Simulation summary

tetragonal CdSn<sub>3</sub>O<sub>4</sub> (No. 123) was studied in DFT (PBE) (remark: doubtful), where its unit cell dimension c equals 10.37 Å and its mean nearest-neighbour distance equals 2.370 Å.

tetragonal rutile tin(IV) oxide was studied in r2SCAN meta-GGA, where its volume equals 12.1 Å³/atom. As measured, it has a volume of 11.92 Å³/atom (diffraction).

rock-salt caesium iodide (+3% biaxial strain in (111), no Poisson relaxation) was studied in GW (G0W0 from PBE), where its calculated E<sub>gap</sub> equals 5.88 eV. Experiment gives CsI (Pm-3m) a band gap of 6.14 eV (at 9 K, by three-photon spectroscopy, on a single crystal).

Within DFT (PBEsol), tetragonal SnAu<sub>3</sub> (No. 139) is found to have an elastic Debye temperature θ<sub>D</sub> of 95.36 K.

Within DFT-LDA, Li2SrGeS4 (I-42m) (+1.6% biaxial strain in the (001) plane, other dimensions held) is found to have a direction-averaged hole mass m<sub>h</sub> (harmonic mean) of 0.720 mₑ, a strain energy E<sub>s</sub> of 3.613 meV atom⁻¹ and an avg. in-plane stress (+ = tension) of 1.895 GPa.

rhombohedral cadmium silicon diarsenide (No. 160) ((0001) plane strained biaxially by +2.4%) was studied in PET-MAD-S 1.6 (machine-learned potential), where its strain energy E<sub>s</sub> equals 10.10 meV atom⁻¹ and its avg. in-plane stress (+ = tension) equals 2.623 GPa.

Within PET-OMat-S (machine-learned potential), NbO2 (I41/amd) (-3% biaxial strain in the (001) plane) is found to have a volume of 11.8 Å³/atom. Experiment gives unstrained NbO2 (I41/a) a volume of 11.72 Å³/atom (diffraction).

Within DFT (PBEsol), tetragonal Sr<sub>2</sub>TiMnO<sub>6</sub> (No. 123) (uniaxial strain ε = +1% along [100]) (remark: not the ground state) is found to have a maximum site-projected spin moment of 2.706 μB, a strain energy E<sub>s</sub> of 1.015 meV atom⁻¹ and a uniaxial tensile stress (negative in compression) of 2.693 GPa.

Within PBE+D3(BJ), hexagonal tungsten(IV) sulfide (No. 194) ((0001) plane strained biaxially by +0.8%) is found to have a softest optical mode frequency at q = 0 (negative if unstable) of 29.25 cm-1 and an average high-frequency dielectric constant of 11.69. Experiment gives unstrained WS2 (3R, R3m) an electronic permittivity of 19 (in the basal plane, 298 K, derived from reflectance at 0.83 um).

tetragonal InGa<sub>2</sub>N<sub>3</sub> (No. 119) (uniaxial [001] strain of +2%, laterally clamped) was studied in DFT (PBEsol), where its m<sub>e</sub>* equals 0.07 mₑ.

B11 TiAu was studied in DFT (PBEsol), where its volume equals 16.4 Å³/atom. Experimentally, TiAu (Pm-3m) has a volume of 17.23 Å³/atom (diffraction).

cubic hafnium(IV) sulfide (No. 225) was studied in DFT (PBEsol), where its calculated density equals 6.899 g/cm3, its mean nearest-neighbour distance equals 2.667 Å, its a-axis length equals 6.158 Å and its average nearest-neighbor distance at the 8-coordinate Hf site equals 2.667 Å. As measured, HfS2 (hexagonal, P-3m1) has a density of 6.03 g/cm³ (theoretical density).

Within DFT (PBE), hexagonal V<sub>4</sub>CP<sub>2</sub> (No. 189) is found to have an a-axis length of 9.545 Å and a unit cell dimension c of 3.158 Å. Experimentally, it has a = 9.567, c = 3.166 Å (X-ray diffraction).

Within DFT (PBE), tetragonal PtPdAu<sub>6</sub> (No. 123) ((001) plane strained biaxially by -2.4%) is found to have an out-of-plane strain ε<sub>⊥</sub> for the (001) orientation of 4.207 %.

Within DFT (PBEsol), cubic Ba<sub>2</sub>BiTaS<sub>6</sub> (No. 225) (under 4 GPa) is found to have a volume of 24.7 Å³/atom.

Within DFT-LDA, tetragonal ReMn<sub>5</sub>Pt<sub>2</sub> (No. 123) is found to have a calculated E<sub>gap</sub> of 0.00 eV.